Simulation summary

| crystal | symmetry | case | method | remark | result | experiment |
|---|---|---|---|---|---|---|
| EuZr₆WO₁₆ | P1 | - | r2SCAN | the magnetic order is undecided | net magnetic moment μ 0.29 μ_B/atom | - |
| Ti₆BN₃ | P2₁/m | (10-3) surface | r2SCAN | - | specific surface energy 2.33 J/m2 | - |
| Cd3S2Cl2 | I213 | - | r2SCAN+rVV10 | - | formation enthalpy -0.99 eV per atom | - |
| BaInAsTe | P21/c | - | r2SCAN+rVV10 | - | rigidity modulus 13 GPa; Young's modulus 33 GPa | - |
| In₃SbAs₂ | Cmc2₁ | - | HSE06 | - | calculated minimum direct band gap 0.42 eV; calculated Eg (with SOC) 0.25 eV | - |
| BaRuO3 | P321 | - | r2SCAN | - | largest atom-resolved magnetic moment 0.68 μB; magnetic polarization J 0.00 T; ferromagnetic stabilization energy relative to the lowest competing magnetic order -26 meV per magnetic atom | BaRuO3 (3C cubic perovskite, Pm-3m): saturation moment per atom = 0.16 μB |
| YScSi | I4/mmm | - | PBEsol | - | density 4.06 g/cc; energy relative to competing phases 2 meV atom⁻¹; Fermi-level density of states 1.29 per eV per atom | - |
| LiPaO3 | Cmcm | (010) surface | r2SCAN | - | specific surface energy 0.40 J/m2 | - |
| Zn₈Al₈BiAs₇S₈ | Cm | (001) surface | r2SCAN | may be polar | specific surface energy 0.77 J/m2 | - |
| LaCdB₅O₁₀ | P2₁/c | - | r2SCAN | - | formation enthalpy -2.71 eV per atom | - |
| Y₂Bi₁₂RuO₂₁(TeO₃) | R3 | - | r2SCAN | - | density 8.07 g/cc; energy relative to competing phases 97 meV atom⁻¹; E_coh 4.31 eV per atom | - |
| Th2SnO5 | P-3m1 | - | r2SCAN | - | K0 76 GPa | - |
| BeGaB₃O₇ | C222₁ | (210) surface | r2SCAN | - | specific surface energy 1.38 J/m2 | - |
| Rb2VSe3 | Cmcm | (201) surface | r2SCAN+rVV10 | - | specific surface energy 0.28 J/m2 | - |
| Sr₃La₅Mn₄Ta₄O₂₄ | P1 | - | r2SCAN | - | largest atom-resolved magnetic moment 4.18 μB; magnetic polarization J 0.20 T; ferromagnetic stabilization energy relative to the lowest competing magnetic order -3 meV per magnetic atom | - |
| pyrite-type MgSe₂ | Pa-3 | - | r2SCAN+rVV10 | - | formation enthalpy -1.00 eV per atom | - |